[PBE0] molybdenum trioxide (MoO3) (P63): computed min. direct gap = 4.575 eV [experiment: MoO3 (orthorhombic alpha-MoO3, Pnma): smallest direct gap 3.2 eV (nanostructure, diffuse reflectance spectroscopy)]
[MS-B86bl] C23H12F3NO6Se4 (P-1), on the lattice of C23H12F3NO6S4: computed min. direct gap = 1.277 eV
[PBEsol] LiYTi2O6 (R3): computed min. direct gap = 3.240 eV
[HSE06] CsMg3ZnPAs2 (Pmm2): computed min. direct gap = 1.805 eV, hole effective mass m_h* harmonically averaged over directions = 0.456 m_e
[PBEsol] ordered Mg0.5Cd0.5SiAs2 (I-4): computed min. direct gap = 1.101 eV
[SCAN+rVV10] cesium tetrafluoroantimonate(III) (CsSbF4) (C2), using the CsAsF4 cell parameters: computed min. direct gap = 4.703 eV
[LDA] Cs2LiBiCl6 (Fm-3m), using the Cs2LiInCl6 cell parameters: computed min. direct gap = 3.921 eV
[mTASK] Ba2GeTe4 (P21/m): computed min. direct gap = 1.531 eV